DFT results

Ba3SbTe (space group P3m1)
functional: HSE06
calculated smallest valence-to-conduction band separation at the same k-point: 0.88 eV

In2TeSe2 (space group I41md)
functional: HSE06
calculated smallest valence-to-conduction band separation at the same k-point: 2.20 eV

ThHf2N4 (space group Pnma)
functional: HSE06
calculated smallest valence-to-conduction band separation at the same k-point: 1.03 eV
calculated energy gap including spin-orbit interaction: 1.02 eV

Ba11Ir4O24 (space group I41/a)
functional: HSE06
calculated smallest valence-to-conduction band separation at the same k-point: 0.99 eV

Bi14RuO24 (space group I-4)
functional: HSE06
calculated smallest valence-to-conduction band separation at the same k-point: 2.73 eV

TlAgMgHgSe4 (space group I-4)
functional: HSE06
calculated smallest valence-to-conduction band separation at the same k-point: 0.62 eV
calculated energy gap including spin-orbit interaction: 0.53 eV

Rb31SrLaTi7O32 (space group P1)
functional: r²SCANh
calculated smallest valence-to-conduction band separation at the same k-point: 2.92 eV
mass density: 3.94 g/cm3
formation energy ΔEcp relative to the most competing phases: 33 meV per atom

InRe3N6 (space group P-62m)
functional: HSE06
calculated smallest valence-to-conduction band separation at the same k-point: 1.01 eV
calculated energy gap including spin-orbit interaction: 0.32 eV

ZnSe
functional: HSE06
calculated smallest valence-to-conduction band separation at the same k-point: 2.48 eV
calculated energy gap including spin-orbit interaction: 2.34 eV
experimental value: band gap 2.58 eV (298 K), band gap 2.8 eV (bulk)

CsRbSn2P2 (space group P3m1)
functional: HSE06
calculated smallest valence-to-conduction band separation at the same k-point: 1.11 eV
calculated energy gap including spin-orbit interaction: 1.10 eV

Cr3Nb9S16 (space group C2/m)
functional: HSE06
calculated smallest valence-to-conduction band separation at the same k-point: 0.56 eV

MgV2O6 (space group R-3)
functional: HSE06
calculated smallest valence-to-conduction band separation at the same k-point: 4.00 eV

GeS (space group P31c)
functional: HSE06
calculated smallest valence-to-conduction band separation at the same k-point: 0.87 eV
experimental value: GeS (Pnma): smallest direct gap 1.59 eV (single crystal, 295 K, photoreflectance)

Ac4O5Te (space group P-3m1)
functional: HSE06
calculated smallest valence-to-conduction band separation at the same k-point: 1.95 eV
calculated energy gap including spin-orbit interaction: 1.64 eV

Pb2SnO6 (space group P42/mnm)
functional: HSE06
calculated smallest valence-to-conduction band separation at the same k-point: 0.79 eV

Mg3ZnBe4Te8 (space group P1)
functional: HSE06
calculated smallest valence-to-conduction band separation at the same k-point: 2.95 eV